GaAl3As4 (space group Cm), neutral Al-on-As antisite (site 1 of 8), 32-atom cell
functional: HSE06
calculated gap between filled and empty levels: 0.000 eV

Nb8Ru(101) surface (space group I4/mmm), 9.2 Å film
functional: HSE06
work function: 3.6 eV

Rb2AgPS4 (space group P-1), (100) surface, 11.5 Å film
functional: rev-vdW-DF2
calculated smallest direct gap: 2.249 eV
observed: bulk Rb2AgPS4 (P-1): band gap = 2.6 eV (298 K, diffuse reflectance)

Ir4As4Te3Se (space group R3)
functional: PBEsol
bulk modulus: 161 GPa

ordered NbNiGe0.5Si0.5 (space group P4mm), Si_Ge⁰, 24-atom cell
functional: HSE06
density of states within about 0.4 eV of the Fermi level: 0.557 states/eV per atom

Zr2CoSi2(001) surface (space group C2/m), 8.2 Å film
functional: r2SCAN
density of states within about 0.2 eV of the Fermi level: 0.786 states/eV per atom

ordered BaIn2.5Al1.5 (space group P-4m2), V_Al⁰ (4-fold site), 30-atom cell
functional: r2SCAN
mean outward shift of the defect site's first shell of neighbours: 0.148 Å
largest shift of a host atom: 0.196 Å

Mo3MnGa2C2(11-20) surface (space group P3m1), 6.0 Å film
functional: PBEsol
surface energy: 2.6 J/m2

In3GaAl4N8 (space group Pm), neutral N vacancy (site 1 of 8), 32-atom cell
functional: HSE06
calculated widest gap near the Fermi level: 2.812 eV
calculated gap between filled and empty levels: 0.000 eV

MgPtZn (space group F-43m)
functional: r2SCAN
volume: 18 Å³/atom

Pd6Ag5Sn (space group P2/m), Ag_Pd⁰ (next to 6 Ag, 4 Pd and 2 Sn), 24-atom cell, from the pure elements
functional: PBEsol
formation energy: 0.3 eV

B2NP (space group R3m)
functional: PET-MAD-S 1.6 (machine-learned potential)
elastic constant C44: 179.2 GPa
Poisson's ratio (Hill average): 0.208
Vickers hardness (empirical estimate): 24.75 GPa
longitudinal speed of sound in a polycrystal: 11.87 km/s
transverse speed of sound in a polycrystal: 7.203 km/s
elastic Debye temperature: 1150 K

VWBC (space group Pm)
functional: r2SCAN
density: 11.42 g/cm³
mean distance to the nearest neighbour: 2.022 Å
mean distance from B to its 2 nearest neighbours: 1.788 Å
mean distance from C to its 2 nearest neighbours: 1.788 Å

MnRuCoGa (space group F-43m)
functional: HSE06
net magnetic moment: 1.3 μB/atom

MnMoP2 (space group P63/mmc), (11-20) surface, 4.8 Å film
functional: HSE06
density of states within about 0.2 eV of the Fermi level: 0.210 states/eV per atom
spin polarisation near the Fermi level: 20.34 %
largest spin moment on one atom: 3.504 μB

Au2Ag8In (space group C2/m)
functional: HSE06
density of states within about 0.4 eV of the Fermi level: 0.229 states/eV per atom

ullmannite-type IrSbSe (space group P213)
functional: TASK
median energy of the optical transitions: 4.196 eV

Ru2Co (space group P-6m2), (11-20) surface, 7.9 Å film
functional: HSE06
work function: 4.2 eV

V3SiC (space group Pnma), (001) surface, 11.1 Å film
functional: PBEsol
remark: doubtful: the k-mesh, or the interpolation on it, may be too coarse
work function: 4.3 eV

ordered Ta0.5Nb0.5W3(010) surface (space group Imm2), 6.7 Å film
functional: r2SCAN
calculated band gap: 0.0 eV

ordered Hg0.2Zn0.8S0.8Se0.2(100) surface (space group Imm2), 5.8 Å film
functional: r2SCAN
mean distance to the nearest neighbour: 2.329 Å
distance between the film's outermost nuclei: 4.421 Å
shortest distance between two atoms: 2.273 Å

Ti3RhCo4Ir4 (space group P2/m)
functional: PBEsol
remark: doubtful: two programs disagree under PBEsol
volume: 13 Å³/atom

Co3Ni2Al5 (space group P4/mmm), (110) surface, 8.0 Å film
functional: HSE06
remark: doubtful: it includes the strain energy of another functional's geometry
surface energy: 2.2 J/m2

Sc3AsTe (space group P21/m), (100) surface, 12.8 Å film
functional: PBEsol
surface energy: 1.0 J/m2